Calculated properties

HSE gives Cu2ZnI4 (space group I-42m) a computed bandgap energy of 3.07 eV. In the lab, Cu2ZnI4 (I-42m) shows a band gap of 3.1 eV (film, optical absorption).

HSE predicts that Pt4Zn3Al (space group I4/mmm) has a computed bandgap energy of 0.00 eV.

HSE predicts that VMoSb4 (space group Cm) has a computed bandgap energy of 0.00 eV.

GGA-PBEsol predicts that Ba4MgCdBi4 (space group Cm) has a computed bandgap energy of 0.24 eV.

GGA-PBEsol predicts that Ta3Sn (space group Pm-3n) has a computed bandgap energy of 0.00 eV. In the lab, it shows a band gap of 0 eV (A15, a metal, no gap).

mTASK gives K2FeGeTe4 (space group I-42m) a computed bandgap energy of 0.49 eV.

DFT-LDA gives NaLi2N9 (space group C2/m) a computed bandgap energy of 3.79 eV.

M06-SX predicts that YSc2AlN4 (space group R-3m) ((10-10) in-plane biaxial strain of +1.6%) has a computed bandgap energy of 1.47 eV.

HSE predicts that MgTiN2 (space group R-3m) has a computed bandgap energy of 1.30 eV.

r²SCAN predicts that La2PdNiSb2 (space group P-6m2) has a computed bandgap energy of 0.00 eV.

TM gives BaSrAgBi (space group F-43m) a computed bandgap energy of 0.00 eV.

r²SCAN gives YRhGe3 (space group I4mm) a computed bandgap energy of 0.00 eV.

r2SCAN+SOC predicts that SrScIn (space group P4/nmm) has a computed bandgap energy of 0.00 eV.

AM05 gives InAl4P3Bi2 (space group R3m) (lattice parameters set to InAl4P3Sb2 values) a computed bandgap energy of 0.00 eV.

GGA-PBEsol gives CsMnSe2 (space group I-4m2) a computed bandgap energy of 0.00 eV.

HSE predicts that Pb2Cd2SSe3 (space group Pm) has a computed bandgap energy of 0.97 eV.